Simulation summary

Crystal, Space group, System, Theory, Remark, Result, lab value
VCa₂O₃, Immm, -, vdW-DF2, -, computed widest gap near the Fermi level 1.461 eV; computed gap between filled and empty levels 1.461 eV, -
MgC2, P42/mnm, -, GW (G0W0@r2SCAN), -, computed widest gap near the Fermi level 4.475 eV; computed gap between filled and empty levels 4.475 eV, -
CaHfO3, Cmcm, "Na substituting for Ca (4-fold site), 1 in 8", r2SCAN+rVV10, -, computed widest gap near the Fermi level 4.645 eV; computed gap between filled and empty levels 0.000 eV, -
monoclinic TaBiBa₂O₆, -, "Lu-for-Ba substitution, 1 out of 6", HSE06, -, computed widest gap near the Fermi level 2.105 eV; computed gap between filled and empty levels 0.000 eV, "TaBiBa2O6 (R-3): band gap = 3.2 eV (film, 40 nm, optical absorption)"
CdPb₃S₂Te₂, Pm, -, HSE06, -, computed widest gap near the Fermi level 0.822 eV; computed gap between filled and empty levels 0.822 eV, -
silica (SiO₂), R3̄, "Ge-for-Si substitution, 1 out of 12", HSE06, -, computed widest gap near the Fermi level 7.209 eV; computed gap between filled and empty levels 7.209 eV, undoped SiO2 (phase not stated): band gap = 9.0 eV (300 K)
InTaO4, Pnc2, "neutral Ta-on-In antisite, 24-atom cell", RS-DDH, "doubtful: the moment doesn't fit the electron count, so bands are partly filled on this k-mesh", computed widest gap near the Fermi level 4.157 eV; computed gap between filled and empty levels 0.000 eV; net spin moment of the cell 1.5 μB; largest spin moment on one atom 0.696 μB, -
NiHg₂TeO₆, R3̄, "Cd-for-Hg substitution, 1 out of 8", r2SCAN+rVV10, not the ground state, computed widest gap near the Fermi level 0.536 eV; computed gap between filled and empty levels 0.536 eV, -
YNa₂KCl₆, R3, "O-for-Cl substitution (site 1 of 2), 1 out of 18", HSE06, -, computed widest gap near the Fermi level 3.352 eV; computed gap between filled and empty levels 3.352 eV; net spin moment of the cell 1 μB; largest spin moment on one atom 0.889 μB, -
zinc telluride (ZnTe), P6₄22, "Nb-for-Zn substitution, 1 out of 12", DD-PBE0, -, computed widest gap near the Fermi level 0.661 eV; computed gap between filled and empty levels 0.661 eV; net spin moment of the cell 3 μB; largest spin moment on one atom 2.035 μB, undoped ZnTe (F-43m): band gap = 2.26 eV
Be₂SSe, P4̄m2, "Te-for-S substitution, 1 out of 16", HSE06, -, computed widest gap near the Fermi level 3.281 eV; computed gap between filled and empty levels 3.281 eV, -
indium sulfide (In₂S₃), Cm, "neutral missing In atom, 35-atom supercell", DD-PBE0, doubtful, computed widest gap near the Fermi level 1.353 eV, "undoped In2S3 (I41/amd): band gap = 2.12 eV (powder, optical characterisation)"
Mg4AlTaO8, F-43m, "W substituting for Ta, 1 in 4", r2SCAN, "doubtful: the run may have ended in a false, metastable or unconverged electronic or spin state", computed widest gap near the Fermi level 3.337 eV; computed gap between filled and empty levels 0.000 eV, -
Au2ZnAt4, P-42m, "Mg substituting for Au, 1 in 8", HSE06, -, computed widest gap near the Fermi level 1.007 eV; computed gap between filled and empty levels 0.000 eV, -
Zn₅MgSSe₅, Pm, -, N12-SX, -, computed widest gap near the Fermi level 2.794 eV; computed gap between filled and empty levels 2.794 eV, -
Sn₅Cd₄GeO₁₆, P1̄, "neutral missing O atom (site 4 of 8), 52-atom supercell", TASK, -, computed widest gap near the Fermi level 2.019 eV; computed gap between filled and empty levels 2.019 eV, -
RbGeF2Cl, P21/m, "Br substituting for Cl, 1 in 6", HSE06, -, computed widest gap near the Fermi level 4.708 eV; computed gap between filled and empty levels 4.708 eV, -
Al₄InPSb₄, I4̄, "As-for-Sb substitution, 1 out of 12", HSE06, -, computed widest gap near the Fermi level 1.802 eV; computed gap between filled and empty levels 1.802 eV, -
AgBC4N4, P-43m, "In substituting for Ag, 1 in 4", HSE06, -, computed widest gap near the Fermi level 5.142 eV; computed gap between filled and empty levels 5.142 eV, -
KBiO2, C2/c, -, optB88-vdW, -, computed widest gap near the Fermi level 1.823 eV; computed gap between filled and empty levels 1.823 eV, -
ScGe2TaO8, I-4, "neutral O vacancy (site 2 of 2), 24-atom cell", DD-r2SCANH, -, computed widest gap near the Fermi level 4.130 eV; computed gap between filled and empty levels 4.130 eV, -
HgSr₂Ge, Fm3̄m, -, HSE06, -, computed widest gap near the Fermi level 0.232 eV; computed gap between filled and empty levels 0.232 eV, -
Al₈PAs₅Sb₂, Cm, "neutral missing Al atom (site 4 of 8), 32-atom supercell", HSE06, -, computed widest gap near the Fermi level 0.767 eV; computed gap between filled and empty levels 0.000 eV, -
chalcopyrite zinc silicon phosphide, I4̄2d, -, PBE0, -, computed widest gap near the Fermi level 2.665 eV; computed gap between filled and empty levels 2.665 eV, "band gap = 2.15 eV (chalcopyrite, single crystal, 77 K, pseudodirect, lowest of three valence bands, polarized optical absorption)"
GeSiC₂, R3m, -, LDA, -, computed widest gap near the Fermi level 0.418 eV; computed gap between filled and empty levels 0.418 eV, -
InAuTe₂, P2₁, "As-for-Te substitution (4-fold site), 1 out of 16", r2SCAN, -, computed widest gap near the Fermi level 0.211 eV; computed gap between filled and empty levels 0.000 eV, -
InCa₃Na₃P₄, P6₃mc, "neutral missing Ca atom, 44-atom supercell", HSE06, "doubtful: differences from other cells or methods may come from unequal k-meshes, smearings or other settings", computed widest gap near the Fermi level 1.613 eV, -
KAgSiF6, P312, "Mg substituting for Ag, 1 in 6", HSE03, -, computed widest gap near the Fermi level 2.753 eV; computed gap between filled and empty levels 1.250 eV; net spin moment of the cell 1 μB, -
Al₄InN₅, Imm2, "neutral Al self-interstitial, 50-atom supercell", r2SCAN, -, computed widest gap near the Fermi level 1.904 eV; computed gap between filled and empty levels 0.000 eV, "Al0.8In0.2N (alloy, P63mc): band gap = 4.44 eV (film, in the basal plane, 300 K, spectroscopic ellipsometry)"
zinc blende cadmium sulfide, -, "Fe-for-Cd substitution, 1 out of 16", HSE06, doubtful, computed widest gap near the Fermi level 1.108 eV, "undoped CdS (sphalerite, F-43m): band gap = 2.42 eV (298 K)"
Al6P5Sb, C2, "Ge substituting for Sb, 1 in 4", r2SCAN+SOC, -, computed widest gap near the Fermi level 1.103 eV; computed gap between filled and empty levels 0.000 eV, -
V₂Nb₂SrO₁₁, Cm, "Zr-for-vanadium substitution (site 1 of 2), 1 out of 4", vdW-DF2, -, computed widest gap near the Fermi level 1.940 eV; computed gap between filled and empty levels 0.464 eV, "undoped V2Nb2SrO11 (Cm): band gap = 2.01 eV (powder, UV-vis diffuse reflectance)"